Simulation summary

## SnNbMoS₆ (P3m1, no. 156)
TPSS results
electronic DOS in a window of about ±0.2 eV centered on the Fermi energy: 0.378 states/eV per atom

## Hf₃IrAu₂Al₃ (P6̄2m, no. 189), at 4 GPa
PBEsol results
electronic DOS in a window of about ±0.2 eV centered on the Fermi energy: 0.478 states/eV per atom

## Sc₆In₂CN (P4/mmm, no. 123)
BLYP results
electronic DOS in a window of about ±0.2 eV centered on the Fermi energy: 0.412 states/eV per atom

## L12 Mn₃Ge, -0.8% biaxial strain in the (111) plane
GAM results
electronic DOS in a window of about ±0.2 eV centered on the Fermi energy: 1.224 states/eV per atom
⟨vF⟩: 2.573 10⁵ m/s
spin polarization ratio near the Fermi energy: -50.27 %
maximum site-projected spin moment: 3.549 μ_B
energy difference ΔE with respect to the unstrained lattice: 1.361 meV atom⁻¹
average in-plane normal stress (+ tensile, − compressive): -1.011 GPa
experimental value: unstrained Mn3Ge (Pm-3m): ordered moment = 0.87 μB (powder, for Mn, saturation magnetisation per Mn)

## La₄PdAg₃ (Pmm2, no. 25), -0.75% biaxial strain in the (001) plane
r2SCAN+SOC results
electronic DOS in a window of about ±0.2 eV centered on the Fermi energy: 0.879 states/eV per atom

## WCu₇ (Fm3̄m, no. 225), on the lattice of WCo7
BEEF-vdW results
electronic DOS in a window of about ±0.2 eV centered on the Fermi energy: 0.788 states/eV per atom
spin polarization ratio near the Fermi energy: -24.77 %
maximum site-projected spin moment: 0.736 μ_B

## MgNi₆Ga (P4/mmm, no. 123), on the lattice of MgPt6Ga
r²SCAN results
electronic DOS in a window of about ±0.2 eV centered on the Fermi energy: 0.772 states/eV per atom
spin polarization ratio near the Fermi energy: -61.62 %
maximum site-projected spin moment: 0.667 μ_B

## AlW₄Mo₅ (P4/mmm, no. 123)
HSE06 results
electronic DOS in a window of about ±0.2 eV centered on the Fermi energy: 0.474 states/eV per atom

## AgFeS₂ (P6₃/mmc, no. 194)
PBEsol+SOC results
remark: doubtful
electronic DOS in a window of about ±0.2 eV centered on the Fermi energy: 0.926 states/eV per atom

## Pt2CuGa (P4/mmm)
PBEsol results
electronic DOS in a window of about ±0.2 eV centered on the Fermi energy: 0.196 states/eV per atom

## Fe₂Pt (Fd3̄m, no. 227), spins parallel
LDA+SOC results
electronic DOS in a window of about ±0.2 eV centered on the Fermi energy: 0.980 states/eV per atom
maximum site-projected spin moment: 2.120 μ_B
max. abs. orbital moment on a single atom: 0.059 μ_B

## Ta₆V₂Au (Immm, no. 71)
GAM results
electronic DOS in a window of about ±0.2 eV centered on the Fermi energy: 0.946 states/eV per atom

## Fe₂Pt₂PdMn₂Ni (C2/m, no. 12)
LDA results
electronic DOS in a window of about ±0.2 eV centered on the Fermi energy: 1.222 states/eV per atom
spin polarization ratio near the Fermi energy: -50.30 %
maximum site-projected spin moment: 3.335 μ_B

## CoSn₂ (I4/mcm, no. 140), +1.6% biaxial strain in the (100) plane
r²SCAN results
electronic DOS in a window of about ±0.2 eV centered on the Fermi energy: 0.484 states/eV per atom
energy difference ΔE with respect to the unstrained lattice: 6.934 meV atom⁻¹
average in-plane normal stress (+ tensile, − compressive): 3.669 GPa

## RhPdNi₂Sn₂ (P4mm, no. 99)
PBEsol results
electronic DOS in a window of about ±0.2 eV centered on the Fermi energy: 0.473 states/eV per atom

## Pt₂Zn (Fd3̄m, no. 227)
r2SCAN+SOC results
electronic DOS in a window of about ±0.2 eV centered on the Fermi energy: 0.785 states/eV per atom

## Pd, +0.75% biaxial strain in the (111) plane
AM05 results
electronic DOS in a window of about ±0.2 eV centered on the Fermi energy: 2.229 states/eV per atom
⟨vF⟩: 2.965 10⁵ m/s
energy difference ΔE with respect to the unstrained lattice: 1.505 meV atom⁻¹
average in-plane normal stress (+ tensile, − compressive): 2.210 GPa

## hexagonal PdTe, +1.12% shear strain between [0001] and [1-100]
r²SCAN results
electronic DOS in a window of about ±0.2 eV centered on the Fermi energy: 0.503 states/eV per atom
⟨vF⟩: 5.904 10⁵ m/s
energy difference ΔE with respect to the unstrained lattice: 0.143 meV atom⁻¹
τ: 0.185 GPa

## PtCu₃ (Pmm2, no. 25), -3% uniaxial strain along [010], other dimensions held
optB88-vdW results
electronic DOS in a window of about ±0.2 eV centered on the Fermi energy: 0.321 states/eV per atom
⟨vF⟩: 6.485 10⁵ m/s

## Ru3Se4 (R-3m)
rev-vdW-DF2 results
electronic DOS in a window of about ±0.2 eV centered on the Fermi energy: 1.172 states/eV per atom

## SrFe2Se4 (I4/m)
HSE06 results
electronic DOS in a window of about ±0.2 eV centered on the Fermi energy: 0.246 states/eV per atom
spin polarization ratio near the Fermi energy: 100 %
maximum site-projected spin moment: 2.872 μ_B

## VCo (P4/nmm)
r2SCAN-L results
electronic DOS in a window of about ±0.2 eV centered on the Fermi energy: 0.981 states/eV per atom
⟨vF⟩: 2.312 10⁵ m/s
spin polarization ratio near the Fermi energy: -27.47 %
maximum site-projected spin moment: 1.205 μ_B

## Ni2Se3 (R-3m), at 4.5 GPa
rev-vdW-DF2 results
electronic DOS in a window of about ±0.2 eV centered on the Fermi energy: 0.426 states/eV per atom

## Mo₅Al₂C₂N (R3̄m, no. 166), on the lattice of Ti5Al2C2N
r²SCAN results
electronic DOS in a window of about ±0.2 eV centered on the Fermi energy: 0.749 states/eV per atom

## YTiF₆ (Fm3̄m, no. 225), -0.5% biaxial strain in the (110) plane
r²SCAN results
remark: doubtful: the run may have ended in a false, metastable or unconverged electronic or spin state
electronic DOS in a window of about ±0.2 eV centered on the Fermi energy: 0.928 states/eV per atom
spin polarization ratio near the Fermi energy: 100 %
energy difference ΔE with respect to the unstrained lattice: 0.542 meV atom⁻¹
average in-plane normal stress (+ tensile, − compressive): -0.755 GPa

## HfWAg (P4/nmm, no. 129), on the lattice of HfTaAg
HSE06 results
electronic DOS in a window of about ±0.2 eV centered on the Fermi energy: 0.348 states/eV per atom

## PuRh₃ (Pm3̄m, no. 221), +3% biaxial strain in the (110) plane
rVV10 results
electronic DOS in a window of about ±0.2 eV centered on the Fermi energy: 4.127 states/eV per atom
⟨vF⟩: 1.042 10⁵ m/s
energy difference ΔE with respect to the unstrained lattice: 25.32 meV atom⁻¹
average in-plane normal stress (+ tensile, − compressive): 8.185 GPa

## hexagonal Ge₂Sb₂Te₅ (P3̄m1, no. 164), +3% shear strain between [1-100] and [0001]
LDA results
remark: doubtful: the k-mesh, or the interpolation on it, may be too coarse
electronic DOS in a window of about ±0.2 eV centered on the Fermi energy: 0.120 states/eV per atom

## Sr₂TiBiSe₆ (R3̄, no. 148)
r²SCAN results
remark: doubtful: the average over energy may be far from the value at the Fermi level itself, and can even change the other way
electronic DOS in a window of about ±0.2 eV centered on the Fermi energy: 0.624 states/eV per atom

## TaRhNiZn (I4̄m2, no. 119), on the lattice of TaRhPtZn
BLYP results
remark: doubtful: the average over energy may be far from the value at the Fermi level itself, and can even change the other way
electronic DOS in a window of about ±0.2 eV centered on the Fermi energy: 0.719 states/eV per atom
⟨vF⟩: 1.560 10⁵ m/s

## OsSnPb (Ima2, no. 46)
HSE06 results
electronic DOS in a window of about ±0.2 eV centered on the Fermi energy: 0.612 states/eV per atom

## Cs₂PF₆ (Fm3̄m, no. 225)
mBEEF results
remark: doubtful: the average over energy may be far from the value at the Fermi level itself, and can even change the other way
electronic DOS in a window of about ±0.2 eV centered on the Fermi energy: 0.469 states/eV per atom